DFT results

formula & space group & case & theory & remark & result & experiment \\
\hline
orthorhombic SrCaRh$_{2}$In$_{8}$ & Pmm2 & - & PET-OMat-S (machine-learned potential) & - & lowest optical phonon at the zone centre (negative if imaginary) 41.46 cm⁻¹ & - \\
monoclinic LiMg$_{3}$Hf$_{4}$Co$_{6}$ & Pm & - & PET-OMat-S (machine-learned potential) & - & shear modulus (Hill average) 35.35 GPa; Young's modulus (Hill average) 95.30 GPa; Poisson's ratio (Hill average) 0.348; longitudinal speed of sound in a polycrystal 4.215 km/s; transverse speed of sound in a polycrystal 2.035 km/s; elastic Debye temperature 270.6 K & - \\
rhombohedral Ba$_{2}$IrNiZn$_{6}$ & R-3m & - & BEEF-vdW & doubtful: it includes the strain energy of another functional's geometry & energy of formation -0.30 eV per atom & - \\
orthorhombic TaNiGa & Cmcm & -1% biaxial strain parallel to (010) & MACE-MPA-0 (machine-learned potential) & - & energy relative to the unstrained cell 1.554 meV/atom; mean in-plane stress, positive in tension -1.753 GPa & - \\
CrRh2Ni9 & P4/mmm & - & DFT (PBEsol) & - & volume 11.0 Å³ per atom & - \\
hexagonal Pd$_{7}$Ge$_{3}$Si & P-6m2 & - & DFT (PBEsol) & - & density of states within about 0.4 eV of the Fermi level 0.426 states/eV per atom & - \\
monoclinic C$_{2}$H$_{5}$NO$_{2}$ & P2$_{1}$ & at p = 4 GPa & RPA@r²SCAN & - & enthalpy relative to the P31 structure -3.05 meV/atom & - \\
trigonal BaAl$_{2}$Zr$_{2}$O$_{8}$ & P-3 & - & LAK & - & mean electron mass 0.54 electron masses & - \\
SrAgAuSiTe3Se & P1 & - & GW (G₀W₀@PBE) & - & calculated smallest direct gap 1.278 eV & - \\
tetragonal V$_{2}$Co$_{4}$PtGeSi$_{4}$ & I4mm & at p = 2.5 GPa & DFT (PBEsol) & - & net moment 0.00 μB per atom & - \\
Hg2ZnS2Se & I4mm & - & DFT-LDA & - & density of states within about 0.2 eV of the Fermi level 0.339 states/eV per atom & - \\
tetragonal Zn$_{2}$TiO$_{4}$ (dizinc titanate) & I4/mmm & - & rigid-ion Morse (force field) & - & volume 11.1 Å³ per atom & Zn2TiO4 (P4322): volume = 10.81 Å³/atom (diffraction) \\
orthorhombic Mg$_{3}$Y$_{3}$Hg$_{3}$TlIn$_{2}$ & Imm2 & [010], [001] shear strain component = +1.5% & r2SCAN meta-GGA & - & density of states within about 0.4 eV of the Fermi level 0.307 states/eV per atom; energy relative to the unstrained cell 0.338 meV/atom; shear stress 0.326 GPa & - \\
tetragonal In$_{4}$PAs$_{2}$Sb & I-4 & - & mTASK & - & hole mass (harmonic mean over directions) 0.106 m_e & - \\
tetragonal SrCo$_{2}$SiGe & I4mm & - & DFT (PBEsol) & - & volume 16.4 Å³ per atom & - \\
rhombohedral TiPt$_{2}$Al$_{4}$ & R-3m & +0.75% biaxial strain parallel to (11-20) & DFT (PBEsol) & - & density of states within about 0.2 eV of the Fermi level 0.573 states/eV per atom; spin polarisation near the Fermi level 54.31 %; largest spin moment on one atom 0.491 μB; energy relative to the unstrained cell 1.321 meV/atom; mean in-plane stress, positive in tension 1.925 GPa & - \\